Compound, Space group, System, Method, Theoretical electronic band gap [eV], experiment
Si2GeO6, No. 21, ε_biax = +3% in the (100) plane, DFT (PBE), 4.04, -
K2Te, Fm-3m, +5.4% shear strain between [001] and [110], GW (G0W0 from PBE), 3.58, -
B2 LiCl, -, -, r2SCAN meta-GGA, 5.45, "LiCl (NaCl structure, Fm-3m): band gap = 9.4 eV"
zincblende CdS, No. 216, "+2% [001] uniaxial strain, lateral dimensions fixed", GW (G0W0 from PBE), 1.85, "unstrained CdS (sphalerite, F-43m): band gap = 2.42 eV (298 K)"
WTiO4 (tungsten titanium oxide), No. 187, -, HSE06 hybrid DFT, 0.00, -
LuH3O3, No. 173, -, HSE06@PBE, 5.79, -
TiWRu3Ni3, Pmm2, "+4.5% biaxial strain in the (100) plane, other dimensions held", DFT (PBEsol), 0.00, -
La2Pd2Pb, P4/mbm, -, PBE+SOC, 0.00, -
Ge5SiN8, No. 82, -, optB88-vdW, 2.31, -
zincblende CdSe, -, -, PBE+D3(BJ), 0.57, "band gap = 1.7 eV (sphalerite, 300 K, direct)"
CdZn3Se4 (cadmium zinc selenide), No. 215, in the unit cell of CdZn3S4, HSE06@PBE, 2.66, "CdZn3Se4 (alloy, F-43m): band gap = 2.46 eV (film, 15 K, photoluminescence)"
W3MoO12 (tungsten molybdenum oxide), No. 123, -, HSE06@PBE, 1.82, -